First-principles data

r2SCAN meta-GGA run on cubic BiLi2Pd [F-43m, cubic] finished: atomic volume = 17.5 Å^3/atom
r2SCAN+rVV10 run on monoclinic BrCuO2Pb2 [C2/m, monoclinic] finished: atomic volume = 21.5 Å^3/atom
r2SCAN+U+rVV10 run on monoclinic AuCs2F8Mn [C2/m, monoclinic] finished: atomic volume = 18.1 Å^3/atom
DFT (PBE) run on Ag2MnSnSe4 [I-42m] finished: atomic volume = 27.5 Å^3/atom
r2SCAN+rVV10 run on tetragonal Br5CdCs3 [I4/mcm, tetragonal] finished: atomic volume = 39.1 Å^3/atom; vs observed: volume 40.29 Å³/atom (diffraction)
r2SCAN meta-GGA run on cubic Cs2HfTe6Zr [Fm-3m, cubic] finished: atomic volume = 37.1 Å^3/atom
r2SCAN meta-GGA run on orthorhombic CoNiSi2W2 [Cmcm, orthorhombic] finished: atomic volume = 12.0 Å^3/atom
DFT (PBE) run on orthorhombic AlCoHgO4 [Imma, orthorhombic] finished: atomic volume = 11.1 Å^3/atom
r2SCAN+U run on monoclinic HO9Sr2V3 [P2_1/m, monoclinic] finished: atomic volume = 12.6 Å^3/atom; vs observed: volume 12.64 Å³/atom (293 K, diffraction)
HSE06 hybrid DFT run on SrHfTeO6 [P312] finished: atomic volume = 14.8 Å^3/atom
r2SCAN meta-GGA run on hexagonal BiPd [P6_3/mmc, hexagonal] finished: atomic volume = 22.6 Å^3/atom; vs observed: volume 22.04 Å³/atom (diffraction)
r2SCAN+rVV10 run on tetragonal F2IKRb [I4/mmm, tetragonal] finished: atomic volume = 24.9 Å^3/atom
r2SCAN+rVV10 run on AsF [P21/m] finished: atomic volume = 17.8 Å^3/atom
r2SCAN meta-GGA run on Cs2GdYCl6 [Fm-3m] finished: atomic volume = 31.4 Å^3/atom
DFT (PBEsol) run on Nb3Co3N [Fd-3m] finished: atomic volume = 12.3 Å^3/atom
PBE+U run on hexagonal OV [P6_3/mmc, hexagonal] finished: atomic volume = 10.4 Å^3/atom; vs observed: OV (Fm-3m): volume 8.57 Å³/atom (diffraction)
DFT-LDA run on LiNiF3 [Pnma] finished: atomic volume = 9.3 Å^3/atom
r2SCAN meta-GGA run on tetragonal Ag4O4Si [I-4m2, tetragonal] finished: atomic volume = 19.2 Å^3/atom; vs observed: Ag4O4Si (P42/n): volume 14.75 Å³/atom (diffraction)
r2SCAN+rVV10 run on rhombohedral BiC3 [R-3m, rhombohedral] finished: atomic volume = 17.5 Å^3/atom
r2SCAN+rVV10 run on NaTi6H2Cl14 [P-3m1] finished: atomic volume = 21.5 Å^3/atom
r2SCAN+rVV10 run on orthorhombic CsI5Tl4 [Cmcm, orthorhombic] finished: atomic volume = 40.6 Å^3/atom
r2SCAN meta-GGA run on hexagonal Al2Hf6Ni [P-62m, hexagonal] finished: atomic volume = 19.5 Å^3/atom
r2SCAN+rVV10 run on ScMnRh2 [Fm-3m] finished: atomic volume = 15.0 Å^3/atom
DFT (PBE) run on trigonal CCl2La2 [P-3m1, trigonal], without spin polarization finished: atomic volume = 28.9 Å^3/atom
r2SCAN meta-GGA run on orthorhombic FeK3O3Sr [Cmcm, orthorhombic] finished: atomic volume = 20.6 Å^3/atom
r2SCAN+rVV10 run on Li4Cr2TcO7 [P1] finished: atomic volume = 8.6 Å^3/atom
r2SCAN+rVV10 run on orthorhombic Br5Cs2Sc [Cmcm, orthorhombic] finished: atomic volume = 38.8 Å^3/atom
r2SCAN meta-GGA run on monoclinic Fe2IrMnO8 [C2/m, monoclinic] finished: atomic volume = 10.0 Å^3/atom
r2SCAN meta-GGA run on orthorhombic CCdO3 [Pnma, orthorhombic] finished: atomic volume = 10.8 Å^3/atom; vs observed: CCdO3 (R-3c): volume 11.39 Å³/atom (diffraction)
r2SCAN+D4 run on PI3·H2O [Cm] finished: atomic volume = 26.9 Å^3/atom
r2SCAN+rVV10 run on orthorhombic BeCl4Mn [Cmcm, orthorhombic] finished: atomic volume = 20.7 Å^3/atom
HSEsol run on cubic perovskite Cl3CsSn finished: atomic volume = 33.6 Å^3/atom; vs observed: volume 33.35 Å³/atom (diffraction)